First-principles data

Calculations on As2CaMg2 in P-3m1, #164 (+0.8% (0001) biaxial strain) with GGA-PBEsol (remark: without LO-TO splitting) yield a top optical phonon of 272 cm⁻¹.

With GGA-PBE, we obtain for ZrTi3O8 in P1 (on the lattice of Hf3ZrO8) a mean distance to the nearest neighbour of 1.901 Å and a mean distance from the Ti site to its 7 nearest neighbours of 2.183 Å.

Calculations on ClFe2P in P3m1, #156 (in the Co2PCl lattice) with GGA-PBEsol yield a density of states within about 0.2 eV of the Fermi level of 0.762 states/eV per atom, a spin polarisation near the Fermi level of -67.28 % and a largest spin moment on one atom of 2.808 μB.

With r²SCAN, we obtain for In3N7Sc4 in C2/m, #12 a mean electron mass of 0.54 electron masses.

Calculations on MgCdGa in I-4m2 with GGA-PBE yield a density of states within about 0.2 eV of the Fermi level of 0.431 states/eV per atom and a mean Fermi velocity of 11.01 10⁵ m/s.

With GGA-PBEsol, we obtain for Al7GaP8 in R3m, #160 a calculated band gap of 1.4 eV.

Calculations on GePb4C5 in R3m with GGA-PBEsol yield a density of states within about 0.2 eV of the Fermi level of 0.258 states/eV per atom.

With HSE06, we obtain for HfZr3O8 in P-42m a calculated band gap of 5.8 eV.

With LDA+SOC, we obtain for Ru2TaTi in Fm-3m, #225 (at a pressure of 3 GPa) a mean Fermi velocity of 3.283 10⁵ m/s.

With PBE+D3(BJ), we obtain for Bi2Sb2Se3Te3 in R3m (-1% biaxial strain in the (0001) plane) an energy relative to the unstrained cell of 1.477 meV/atom and a mean in-plane stress, positive in tension of -0.793 GPa.

Experimentally, ZnGeP2 (I-42d) has a volume of 20.05 Å³/atom (diffraction). With PET-MAD-S 1.6 (machine-learned potential), we obtain for zinc germanium diphosphide in R3m, #160 a volume of 20 Å³ per atom.

With SCAN, we obtain for CaO6SrZr2 in Fm-3m, #225 an energy of formation of -3.6 eV per atom.